DFT results

[PBEsol+D3(BJ)] GeO3Pb in #8 (remark: doubtful: the gap is so narrow that the bands may be crossed or inverted): calculated smallest valence-to-conduction band gap at the same k-point = 0.625 eV
[GW (G₀W₀@PBE)] rock-salt SrTe: calculated smallest valence-to-conduction band gap at the same k-point = 3.796 eV; vs experiment: smallest direct gap = 3.6 eV (optical spectroscopy)
[PBE+U] HfO6Pb2Sn in #25: calculated smallest valence-to-conduction band gap at the same k-point = 2.042 eV
[rev-vdW-DF2] Sn5Ge3O8 in Cm, at 0.5 GPa: calculated smallest valence-to-conduction band gap at the same k-point = 1.598 eV
[LAK] ordered KCl0.75Br0.25 in #47, ε_biax = +2.4% in the (010) plane, all other strains zero: calculated smallest valence-to-conduction band gap at the same k-point = 5.590 eV
[PBEsol] Al2Ga2GeO8 in #12, +1% strain applied along the [010] axis: calculated smallest valence-to-conduction band gap at the same k-point = 2.978 eV
[PBE0@PBE] BaO6SnZr2 in #25, (001) plane strained biaxially by +0.5%: calculated smallest valence-to-conduction band gap at the same k-point = 4.843 eV
[HSE06@PBE] HgS2Se2Zn3 in #25: calculated smallest valence-to-conduction band gap at the same k-point = 1.501 eV
[GLLB-SC] HfZrO4 in Pc, -2.4% biaxial strain in the (001) plane, other dimensions held: calculated smallest valence-to-conduction band gap at the same k-point = 7.404 eV
[PBEsol0] Cl6SnTl2 in #225, ε_biax = -3.6% in the (001) plane, all other strains zero: calculated smallest valence-to-conduction band gap at the same k-point = 4.169 eV
[HSE06@PBE] BaHf2O6Sr in #123, (001) plane strained biaxially by +2%: calculated smallest valence-to-conduction band gap at the same k-point = 5.518 eV
[revTPSS] F4NaY in #166, +0.5% strain applied along the [0001] axis: calculated smallest valence-to-conduction band gap at the same k-point = 7.082 eV
[HSE03] CoGaNa2O4 in #12, +2.4% strain applied along the [010] axis: calculated smallest valence-to-conduction band gap at the same k-point = 4.140 eV
[PBE] CsF6Sb in #148: calculated smallest valence-to-conduction band gap at the same k-point = 4.896 eV
[WC] Hf2O6Ti in #139: calculated smallest valence-to-conduction band gap at the same k-point = 1.420 eV
[PBE0@PBE] Mg2SSe in P3m1: calculated smallest valence-to-conduction band gap at the same k-point = 4.274 eV